Formula & Space group & System & Theory & Result & measured \\
\hline
KMnAuCl6 & I-4 & - & r2SCAN+U & calculated density 3.25 g/cc & - \\
Ba3NiS5 & No. 140 & - & r2SCAN & calculated density 4.37 g/cc; E_hull (compound itself excluded from the hull) 139 meV per atom; cohesive energy Ec 4.46 eV atom⁻¹; total DOS at the Fermi energy 0.63 per eV per atom & - \\
CsCl-type ScMg & - & - & PBE & magnetic moment 0.0 μB/atom & - \\
Be2Mo3N4 & P-3m1 & - & PBE & cell volume per atom 9 A^3/atom & - \\
PuNi3-type YNi3 & - & - & PBE & largest atom-resolved magnetic moment 0.15 μ_B; net magnetization 0.07 T; abs((N_↑ − N_↓)/(N_↑ + N_↓)) at EF 34 %; energy advantage of parallel spin alignment over the best alternative arrangement 1 meV per magnetic atom & ordered moment = 0.057 μB (for Ni, neutron diffraction), saturation moment per atom = 0.04 μB \\
BiPtI & No. 131 & - & r2SCAN+rVV10 & E_form -0.3 eV atom⁻¹ & - \\
phenakite-type FLiBe & - & - & HSE06 & computed minimum direct energy gap 9.99 eV; calculated density 2.16 g/cc; E_hull (compound itself excluded from the hull) -23 meV per atom & - \\
MgTi3Ni2B4 & No. 47 & - & r2SCAN & calculated density 5.16 g/cc; E_hull (compound itself excluded from the hull) 55 meV per atom; cohesive energy Ec 5.74 eV atom⁻¹; total DOS at the Fermi energy 0.49 per eV per atom & - \\
CaAlBO4 & No. 62 & - & r2SCAN & cell volume per atom 10 A^3/atom & CaAlBO4 (Ccc2): volume = 12.89 Å³/atom (diffraction) \\
CaU2WO10 & No. 1 & - & r2SCAN & calculated density 7.04 g/cc; cohesive energy Ec 6.52 eV atom⁻¹ & - \\
W6Co6Be & No. 166 & - & r2SCAN & cell volume per atom 12 A^3/atom & - \\
TiPdSb4 & No. 97 & - & r2SCAN & calculated density 8.08 g/cc; E_hull (compound itself excluded from the hull) 113 meV per atom; cohesive energy Ec 3.43 eV atom⁻¹; total DOS at the Fermi energy 0.44 per eV per atom & - \\
Cs4NiO2Br3 & No. 12 & - & r2SCAN+U & calculated density 3.60 g/cc; E_hull (compound itself excluded from the hull) 48 meV per atom & - \\
Ba2CrS3 & P4/nmm & - & r2SCAN & largest atom-resolved magnetic moment 3.30 μ_B; net magnetization 0.28 T; abs((N_↑ − N_↓)/(N_↑ + N_↓)) at EF 100 %; energy advantage of parallel spin alignment over the best alternative arrangement 0.0 meV per magnetic atom & - \\
NaCu2TaSe4 & No. 40 & non-spin-polarized & PBE & cell volume per atom 27 A^3/atom & - \\
TlLaHf2S6 & No. 12 & - & r2SCAN & E_form -1.8 eV atom⁻¹ & - \\